DFT (r2SCAN) run on SrCo2Sb2 (I4/mmm) finished: N(E) within ~0.2 eV of E_F = 0.470 states/eV per atom, electron spin polarization in an energy window around E_F = -6.73 %, highest spin magnetic moment among all atomic sites = 1.029 μ_B
r2SCAN+SOC run on Nb3Mo3PtAl (R3), V_Pt (q = 0) center, periodic cell with 32 atoms finished: N(E) within ~0.4 eV of E_F = 0.932 states/eV per atom
DFT (PBEsol) run on Mg2MnPd3 (P-3m1) (remark: not the ground state) finished: formation energy per atom = -0.49 eV per atom
DFT (r2SCAN) run on Al3B3N3SbP2 (P31m) finished: m_h* (harmonic average over directions) = 0.392 mₑ, excess enthalpy over a mechanical mixture of P3m1 AlBNP and P3m1 AlBNSb = -2.136 meV/atom
HISS run on gallium(II) sulfide (R-3m), Li_Ga center, substitution level 1/14 finished: calculated largest energy gap near the Fermi level = 2.061 eV, calculated E_gap (HOMO-LUMO) = 2.061 eV; vs experimental value: GaS (3-layer polytype, R-3m): band gap = 2.55 eV (film, room-temperature photoluminescence)
hybrid DFT (HSE06) run on HfZrNi2Ge2 (Pmn21) (remark: doubtful: it includes the strain energy of another functional's geometry) finished: formation energy per atom = -0.85 eV per atom
DFT (r2SCAN) run on ZnVF5 (C2/c), O_F center (site 1 of 3), O doping level: 10% finished: total magnetic moment per cell = 3 μ_B, highest spin magnetic moment among all atomic sites = 1.463 μ_B
DFT (r2SCAN) run on KVSe2(11-20) slab (P63/mmc), 5.2 Å slab finished: average nearest-neighbour interatomic distance = 2.599 Å, slab thickness d between the centres of the outermost atoms = 4.633 Å, closest atom–atom distance = 2.322 Å
hybrid DFT (HSE06) run on Mg2Rh6C (Fm-3m), P_C center, substitution level 1/4 finished: ΔE_sub = -1.48 eV
hybrid DFT (HSE06) run on ordered Hg0.6Zn0.4Te(100) slab (I-4m2), 4.5 Å slab finished: electron affinity χ = 3.31 eV
hybrid DFT (HSE06) run on In2CrTeO8(010) slab (Cmmm), 3.4 Å slab finished: magnetic moment per atom = 0.17 Bohr magnetons per atom
DFT (PBEsol) run on NbW2Mo(110) slab (Fm-3m), 9.0 Å slab (remark: doubtful) finished: N(E) within ~0.2 eV of E_F = 0.700 states/eV per atom